DFT results

Calculations on Sm2InH2 (I4/mmm) with HSE06+D3 yield a volume of 17.7 Å3/atom.
As measured, Fe2B (I4/mcm) has a density of 7.3 g/cm³ (298 K). Calculations on tetragonal Fe2B with revTPSS yield a density of 7.75 g/cm^3 and a N(EF) of 0.65 per eV per atom.
Calculations on Sc2Ni2In (P4/mbm) with r²SCAN with the coupling to phonons yield an electronic specific heat coefficient γ calculated with r2SCAN of 6.89 mJ/(mol K²).
With r2SCAN, we obtain for Hf2CS MAX phase a modulus of elasticity in shear of 132 GPa and a Young modulus of 320 GPa.
With r²SCANh, we obtain for NaAu3O4 (P21/c) a heat of formation of -0.45 eV/atom.
With r2SCAN, we obtain for Mg2NbN3 (C2/m) a net magnetic moment μ of 0.00 μB per atom.
With r²SCANh, we obtain for Cu2ZnSiTeSe3 (P1) (remark: without LO-TO splitting) a highest optical phonon frequency at Γ of 392 cm^-1.
With r2SCAN, we obtain for TlLa4Se3 (I4/mmm) a net magnetic moment μ of 0.00 μB per atom.
Calculations on Sc2HfSe4 (Cmmm) (start: r²SCAN) with G0W0@r²SCAN yield a G_0W_0(r²SCAN) QP spectral weight Z at the Fermi energy of 0.65, a quasiparticle band narrowing at the Fermi energy (G₀W₀ on top of r²SCAN) of -1 % and a G0W0 occupied bandwidth (r2SCAN starting point) of 1.31 eV.
With ensemble Monte Carlo (on r²SCAN's valleys corrected by HSE06), we obtain for ordered Sr0.25Ca0.75O (Cmmm) (bands: hse06, direction: fastest, kelvin: 300, field: 300, length: 50) an electron mobility parallel to the electric field (Monte Carlo) of 63 cm²/Vs.
In experiments on YHg3 (P63/mmc), the band gap is 0 eV (a metal, no gap). With r2SCAN, we obtain for YHg3 (P63/mmc) a calculated Eg of 0.00 eV.
Calculations on Al2CS (P-3m1) with r2SCAN yield a modulus of elasticity in shear of 28 GPa and a Young modulus of 70 GPa.
With r²SCAN+rVV10, we obtain for a (001) slab of Ba6SnO2 (C2/m) a surface energy σ of 0.25 J/m2.
Calculations on Ba2InTaO6 (Fm-3m) with Boltzmann equation in r²SCAN yield a fractional contribution of intermode tunnelling to κph at T = 300 K from the phonon Boltzmann equation in r2SCAN of 5.75 %, a r2SCAN Boltzmann-transport lattice thermal conductivity anisotropy (highest/lowest direction) at 300 K of 1.00, a lowest directional κL at 300 K (r2SCAN, phonon BTE) of 6.65 W m⁻¹ K⁻¹, a r2SCAN BTE mode-averaged phonon linewidth normalized by frequency at 300 K of 2.08 % and an orientation-averaged phonon thermal conductivity at 300 K from r²SCAN Boltzmann transport calculations of 6.65 W m⁻¹ K⁻¹.
Calculations on Ga3AlN4 (Pm) with HSE06 yield a net magnetic moment μ of 0.00 μB per atom.
Calculations on Dy2MnPdO6 (P21/c) with r²SCAN+U (remark: without scattering by spins) yield a r2SCAN+U phonon thermal conductivity in the a direction at 300 K from Boltzmann transport theory of 4.73 W m⁻¹ K⁻¹, a b-axis κL at 300 K from the phonon BTE with r2SCAN+U of 5.19 W m⁻¹ K⁻¹, a phonon thermal conductivity in the c direction at 300 K from the BTE with r2SCAN+U force constants of 4.01 W m⁻¹ K⁻¹, a maximum directional κL at 300 K from the r2SCAN+U phonon Boltzmann transport equation of 5.19 W m⁻¹ K⁻¹ and an orientation-averaged κph at 300 K with all elements monoisotopic (Boltzmann transport, r2SCAN with a Hubbard U correction) of 4.63 W m⁻¹ K⁻¹.
Experiment gives BiCuOSe (P4/nmm) a band gap of 0.82 eV (ZrSiCuAs type). Calculations on BiCuOSe (P4/nmm) with HSE06 yield a calculated Eg of 1.13 eV.
With r²SCAN+rVV10, we obtain for ZnIn2GeAs4 (I-42m) a density of 5.51 g/cm^3, an E_compound − E_competing phases of 26 meV atom⁻¹ and an E_coh of 3.17 eV/atom.
With strained cells' stresses (r²SCAN), we obtain for ordered CuIn0.5Ga0.5O2 (P-3m1) a longitudinal modulus M passed to AMSET of 215 GPa.
With r²SCAN+rVV10, we obtain for Sc2N (R-3m) a volume of 15.8 Å3/atom.
Calculations on the (0001) surface of Sr3CdO4 (R-3c) with r2SCAN (remark: perhaps lowered by a distortion) yield a surface energy σ of 0.71 J/m2.
Calculations on SrAgTeF (P4/nmm) with r²SCAN+rVV10 yield a density of 6.38 g/cm^3, an E_compound − E_competing phases of -25 meV atom⁻¹ and an E_coh of 4.30 eV/atom.
With r2SCAN, we obtain for Mn2Pd9Sb (P4/mmm) a heat of formation of -0.37 eV/atom.
With r2SCAN, we obtain for Tm3Sb5O12 (I-43m) a heat of formation of -2.45 eV/atom.